Formula & Symmetry & System & measured & Functional & Result \\
\hline
VBO₃ & R3̄c, No. 167 & constrained to the AlBO₃ lattice & unstrained VBO3 (R-3c): saturation moment per atom 0.362 μB (single crystal, static magnetisation) & LDA & net magnetic moment μ 0.40 μ_B/atom \\
GeSiN₂O & Cm, No. 8 & - & - & PBE+D3 & computed E_g^dir 3.390 eV \\